{"formula": "ordered In0.5Al0.5N (11-20)", "sg": "#156", "case": "5.0 Å thick layer", "xc": "DFT-PBEsol", "γ_surf [J/m^2]": 1.69}
{"formula": "CaPd2As2", "sg": "#139", "xc": "revPBE", "remark": "doubtful: it includes the strain energy of another functional's geometry", "E_f [eV per atom]": -0.71}
{"formula": "MgHgI4", "sg": "P21/m", "xc": "PET-OMAD-S+D3(BJ) (machine-learned potential)", "average volume per atom [Å³/atom]": 36.3}
{"formula": "PbSnGeTe4", "sg": "#160", "case": "2D sheet, 2-layer stack", "xc": "DFT (LDA)", "electronic DOS in a window of about ±0.2 eV centered on the Fermi energy [states/eV per atom]": 0.586}
{"formula": "GaAl2PAs2", "sg": "#119", "xc": "DFT-PBE", "lattice parameter a [Å]": 4.005, "length of lattice vector c [Å]": 16.95, "density ρ [g/cm^3]": 3.720, "average distance from each atom to its closest neighbor [Å]": 2.440, "mean P–neighbor distance (4 nearest neighbors) [Å]": 2.410}
{"formula": "Sr6AlGaN6", "sg": "#174", "case": "silicon atom occupying a nitrogen lattice site (next to 1 Ga), 1 out of 12", "xc": "DFT-r2SCAN", "total magnetization of the cell [μB]": 1, "highest spin magnetic moment among all atomic sites [μB]": 0.198}
{"formula": "ordered Ge0.5Si2.5N4", "sg": "#6", "case": "oxygen atom occupying a nitrogen lattice site (site 1 of 8), with 12.5% oxygen", "xc": "DFT (LDA)", "total magnetization of the cell [μB]": 1, "highest spin magnetic moment among all atomic sites [μB]": 0.594}
{"formula": "TaW2MoS8", "sg": "#25", "case": "phosphorus atom occupying a sulfur lattice site (next to 2 Ta and 1 W), 1 out of 16", "xc": "PBE+D3(BJ)", "electronic DOS in a window of about ±0.4 eV centered on the Fermi energy [states/eV per atom]": 0.278}
{"formula": "MgPbO2 (100)", "sg": "#129", "case": "6.4 Å thick layer", "xc": "vdW-DF-cx", "calculated band gap [eV]": 2.13}
{"formula": "PbCdSSe", "sg": "R3m", "xc": "DFT-PBE", "calculated smallest direct gap [eV]": 1.218}
{"formula": "InGa3As4", "sg": "Cm", "case": "(010) surface, 4.1 Å film", "xc": "DFT-PBE", "ionization potential (IP) [eV]": 5.44}
{"formula": "HfZrO4", "sg": "Pc", "case": "neutral Zr vacancy, 24-atom cell", "xc": "TPSS", "total magnetization of the cell [μB]": 2.054, "highest spin magnetic moment among all atomic sites [μB]": 0.488}
{"formula": "Ag2InN2I", "sg": "#119", "xc": "DFT-PBEsol", "E_f [eV per atom]": 0.49}
{"formula": "CuAu-type NaBi", "case": "neutral interstitial oxygen, Bi-rich case, periodic cell with 32 atoms", "xc": "WC", "remark": "doubtful: it includes the strain energy of another functional's geometry", "formation enthalpy [eV]": -2.14}
{"formula": "ordered In0.5Ga0.5N", "sg": "#156", "case": "carbon atom occupying a nitrogen lattice site (site 3 of 6), 1 out of 18", "xc": "PET-OMat-S (machine-learned potential)", "substitution energy E_sub [eV]": 2.76}
{"formula": "SiC", "sg": "#156", "case": "nitrogen atom occupying a carbon lattice site (site 2 of 5), 1 out of 20", "xc": "DFT-HSE06", "remark": "doubtful", "total magnetization of the cell [μB]": 0.500, "highest spin magnetic moment among all atomic sites [μB]": 0.007}
{"formula": "AuAlAsBr (010)", "sg": "#9", "case": "9.1 Å thick layer", "xc": "r2SCAN+D4", "electron affinity (EA) [eV]": 3.39}
{"formula": "beta-Hg (110)", "sg": "#139", "case": "13.4 Å thick layer", "xc": "PET-OMAD-S (machine-learned potential)", "remark": "doubtful", "γ_surf [J/m^2]": 0.25}
{"formula": "Al3NPAs (11-20)", "sg": "#156", "case": "3.7 Å thick layer", "xc": "DFT-PBE", "calculated smallest direct gap [eV]": 1.653}
{"formula": "nickeline (NiAs)", "case": "(11-20) face, 7.2 Å thick layer", "xc": "DFT (LDA)", "workfunction [eV]": 5.18}
{"formula": "TiSnS4", "sg": "#74", "xc": "DFT-PBEsol", "bulk modulus [GPa]": 42}
{"formula": "PtNiSi2", "sg": "#26", "xc": "r2SCAN+rVV10+SOC", "electronic DOS in a window of about ±0.2 eV centered on the Fermi energy [states/eV per atom]": 0.231}
{"formula": "4H-Ge", "sg": "#194", "xc": "DFT-PBEsol", "lattice parameter a [Å]": 4.009, "length of lattice vector c [Å]": 13.13, "experiment": "a = 3.99, c = 13.107 Å (4-layer polytype, powder X-ray diffraction refinement)"}
{"formula": "bcc In (001)", "case": "11.4 Å thick layer", "xc": "DFT-PBEsol", "remark": "doubtful", "electronic DOS in a window of about ±0.2 eV centered on the Fermi energy [states/eV per atom]": 0.536}
{"formula": "SiO2", "sg": "#182", "xc": "HSE06@PBE", "calculated largest gap near E_F [eV]": 7.238, "calculated ε(lowest unoccupied) − ε(highest occupied) [eV]": 7.238, "experiment": "SiO2 (P3221): optical gap 8.5 eV (the onset of absorption, not the exciton's peak, at 80 K, by optical absorption, on a single crystal)"}
{"formula": "LiCu3", "sg": "#139", "xc": "PBEsol+D3(BJ)", "remark": "doubtful: it includes the strain energy of another functional's geometry", "E_f [eV per atom]": 0.02}
{"formula": "TaP (11-20)", "sg": "#187", "case": "11.5 Å thick layer", "xc": "DFT-PBEsol", "average distance from each atom to its closest neighbor [Å]": 2.491, "film thickness (nucleus to nucleus) [Å]": 9.975, "separation of the closest pair of atoms [Å]": 2.451}
{"formula": "TiGeSi (100)", "sg": "#15", "case": "6.4 Å thick layer", "xc": "DFT-PBEsol", "electronic DOS in a window of about ±0.2 eV centered on the Fermi energy [states/eV per atom]": 0.644}
{"formula": "Ba2SiGeO6", "sg": "#4", "xc": "DFT-r2SCAN", "remark": "doubtful: it includes the strain energy of another functional's geometry", "mixing energy relative to BaGeO3 and BaSiO3 in the P212121 structure [meV/atom]": 3.965}
{"formula": "FeMn", "sg": "#221", "xc": "SevenNet-0 (machine-learned potential)", "E_f [eV per atom]": 0.06}
{"formula": "RbBiO2", "sg": "C2/c", "case": "(001) surface, 7.6 Å film", "xc": "SevenNet-0 (machine-learned potential)", "γ_surf [J/m^2]": 0.29}
{"formula": "PtS2", "sg": "P-3m1", "case": "sheet, 1 layer", "xc": "optB88-vdW", "electron affinity (EA) [eV]": 4.54}